Simulation summary

With PET-MAD-S 1.6 (machine-learned potential), we obtain for tetragonal Ta3As (space group #82) a B0 of 190 GPa.
Calculations on trigonal Au6GeBi2(0001) (space group #164) (d_slab = 5.8 Å) with DFT-LDA (remark: doubtful: it includes the strain energy of another functional's geometry) yield a surface formation energy of 0.84 J/m^2.
With HSE, we obtain for Mo substituting for Ta in TaVN (space group P3m1) (1 in 9) a DOS near EF (about ±0.4 eV) of 0.398 states/eV per atom.
With r²SCAN, we obtain for orthorhombic CsMnO4 (space group Pnma) a cell volume per atom of 19.2 Å^3/atom. Experiment gives CsMnO4 (Pnma) a volume of 19.32 Å³/atom (diffraction).
Calculations on tetragonal LaRuFeP2(100) (space group #119) (d_slab = 5.9 Å) with HISS (remark: doubtful: it includes the strain energy of another functional's geometry) yield a surface formation energy of 1.89 J/m^2.
With GGA-PBEsol, we obtain for a neutral Zn-site vacancy in rhombohedral Sr2RhZn (space group #160) (calculated in a cell of 28 atoms) a DOS near EF (about ±0.4 eV) of 0.587 states/eV per atom.
Calculations on trigonal PdNiIn3 (space group #164) with r²SCAN yield a computed electronic band gap of 0.00 eV.
Calculations on Sc2SnN (space group R-3m) with SevenNet-l3i5 (machine-learned potential) yield a Voigt–Reuss–Hill shear modulus of 50.94 GPa, a Hill Young's modulus EH of 131.9 GPa, a c11 of 185.7 GPa, a c12 of 85.49 GPa, a c13 of 65.80 GPa and a c33 of 165.6 GPa.
Calculations on orthorhombic VCr7Fe (space group #42) with r²SCAN yield a DOS near EF (about ±0.4 eV) of 0.781 states/eV per atom, a spin polarisation near the Fermi level of 26.58 %, a largest local magnetic moment (spin contribution) of 2.145 μB and a mixing energy relative to VCr8 and VFe8 in the I4/mmm structure of 80.44 meV/atom.
Calculations on Te on the S site (next to 1 Ag, 2 Cr and 1 Ti) in orthorhombic AgCrTiS4 (space group #24) (1/16 substitution) with GGA-PBEsol yield a lattice parameter along the a axis of 7.121 Å, a cell length b of 7.310 Å, a c lattice constant of 10.11 Å, an average distance from the dopant site to its 4 nearest neighbors of 2.687 Å and a per-atom volume change ΔV/V0 of 2.109 %.
With GGA-PBEsol, we obtain for the (110) surface of SnGe3 (space group I-42d) (10.4 Å film, hydrogen-capped) a computed electronic band gap of 0.53 eV.
With GGA-PBEsol, we obtain for rhombohedral NaHgF3(11-20) (space group #161) (d_slab = 5.9 Å) a surface formation energy of 0.25 J/m^2.
Calculations on monoclinic Mn3Fe6CoNi5 (space group #8) with PET-OMat-S (machine-learned potential) yield a cell volume per atom of 10.8 Å^3/atom.
Calculations on rhombohedral SrCaZrPbO6 (space group #146) with HSE yield a cell volume per atom of 13.9 Å^3/atom.
Calculations on monoclinic Hf5C4N(100) (space group #12) (d_slab = 14.1 Å) with r²SCAN yield a surface formation energy of 4.25 J/m^2.
With GGA-PBEsol, we obtain for tetragonal YScAs(100) (space group #129) (d_slab = 12.2 Å) a DOS near EF (about ±0.2 eV) of 1.019 states/eV per atom.